Simulation summary

compound; symmetry; system; method; result; observed
rock-salt yttrium nitride; -; -; DFT (PBE); computed minimum direct band gap 0.590 eV; smallest direct gap 1.45 eV (powder, optical absorption edge)
InCuSn2; P-6m2; -; DFT (PBEsol); atomic volume 23 Å3/atom; -
PbGe7; Pmm2, no. 25; -; DFT (PBE); min. optical phonon freq. at Γ (imag. as negative) 40.61 1/cm; -
LiCaAlP2; Pmmm, no. 47; -2.25% (001) biaxial strain, out-of-plane dimension fixed; DFT (PBE); "mean density of states in a window of roughly ±0.2 eV centred on E_F 0.497 states/eV per atom; mean in-plane stress σ_∥ (positive = tensile) -2.286 GPa"; -
Cs3AuSe; P63/mmc; -; PET-OMAD-S (machine-learned potential); heat of formation -0.5 eV per atom; -
hexagonal close-packed ruthenium; -; (0001) biaxial strain, ε = +1.5%; GFN1-xTB (tight binding); min. optical phonon freq. at Γ (imag. as negative) 154.2 1/cm; -
SnSi2CGe2; P3m1, no. 156; -; r2SCAN+rVV10; mean density of states in a window of roughly ±0.2 eV centred on E_F 0.249 states/eV per atom; -
HfSnO4; P-4m2; -; GW (G0W0 from PBE); computed minimum direct band gap 3.315 eV; -